Ti2CN (Pmmn), -0.8% uniaxial strain along [100] by MACE-MPA-0 (machine-learned potential) -> volume 9.8 Å³/atom
Mo3S4Te4W (Pm), (001) biaxial strain, ε = +1% by PBE+D3(BJ) -> volume 20.9 Å³/atom
Ba2O6SnZr (P4/mmm), -0.5% strain applied along the [100] axis by SevenNet-l3i5+D3(BJ) (machine-learned potential) -> volume 14.7 Å³/atom
CeN2 (Fm-3m), at 6 GPa by PET-OMat-S (machine-learned potential) -> volume 13.5 Å³/atom
cubic BaSnO3 (Pm-3m), -1.5% biaxial strain in the (111) plane by PET-MAD-S 1.6 (machine-learned potential) -> volume 13.8 Å³/atom; vs observed: unstrained BaSnO3 (Pm-3m): volume 13.87 Å³/atom (diffraction)
rock-salt FK, +1% strain applied along the [111] axis by CHGNet 0.3.0 (machine-learned potential) -> volume 20.6 Å³/atom; vs observed: unstrained FK (Fm-3m): volume 19.11 Å³/atom (diffraction)
CdIn4O8Zn (F-43m), (110) biaxial strain, ε = +2% by GGA-PBEsol -> volume 13.5 Å³/atom
GeZrN2 (P-6m2) by GGA-PBEsol -> volume 12.3 Å³/atom